compound	space group	case	experiment	functional	mean atomic volume [Å^3/atom]
tetragonal HfTaB2	P4/mmm	-	-	rev-vdW-DF2	13
L12 Pt3Ga	-	-	Pt3Ga (P4/mbm): volume = 14.76 Å³/atom (diffraction)	PET-OMAD-S (machine-learned potential)	15
tetragonal PbSnO3	P4mm	-	PbSnO3 (Fd-3m): volume = 15.39 Å³/atom (diffraction)	DFT (PBEsol)	14
rhombohedral Mn3PtN	R-3m	pressure: 8 GPa	Mn3PtN (Pm-3m) at ambient pressure: volume = 12.53 Å³/atom (diffraction)	SevenNet-0 (machine-learned potential)	10
rhombohedral Cd3In2O6	R3m	-	-	DFT (LDA)	15
orthorhombic TaZrTi2Si4	Pmmm	-	-	WC	16
WSe3	P6/mmm	-	-	PET-OMAD-S (machine-learned potential)	31
cubic YCd3	Fm-3m	pressure: 1 GPa	YCd3 (Fm-3m) at ambient pressure: volume = 25.45 Å³/atom (diffraction)	DFT (LDA)	21
tetragonal Pb3Ti2SnO9	P4/mmm	-	-	MACE-MPA-0 (machine-learned potential)	13
TaNbN2	P-6	-	-	PET-OMat-S (machine-learned potential)	12
Zr3GeO8	I-42m	-	volume = 10.91 Å³/atom (diffraction)	DFT (PBEsol)	11
monoclinic ZrTi2PdSi4	Pm	-	-	revPBE	16
Cd3Zn3S5Se	Cm	+1% biaxial strain in the (001) plane	-	Stillinger-Weber (force field)	23
MgZn2O3	R3	at 5 GPa	-	rigid-ion Morse (force field)	11
rhombohedral TiVC2	R-3m	-	-	DFT (r2SCAN)	9
PbCdS2	I4/mcm	-	-	DFT (PBE)	23
orthorhombic SrTiNi2Zn	Amm2	(001)-plane biaxial strain: -1%	-	DFT (r2SCAN)	18
tetragonal ordered Ge0.125Si0.875	P-4m2	(001)-plane biaxial strain: -3%	-	GFN1-xTB (tight binding)	22
tetragonal Rb2Cu2SeTe	P4mm	-	-	DFT (r2SCAN)	27
trigonal AlBNP	P3m1	-	-	DFT (LDA)	13
orthorhombic La3TaO7	Cmmm	-	-	DFT (PBE)	16
tetragonal SrLaGaO4	I4mm	(110)-plane biaxial strain: -0.75%	-	DFT (PBEsol)	13
tetragonal Cs2CuSbF6	P4/mmm	-	-	PET-OMAD-S (machine-learned potential)	19
trigonal ordered GaAs0.5Sb0.5	P3m1	-	-	WC	26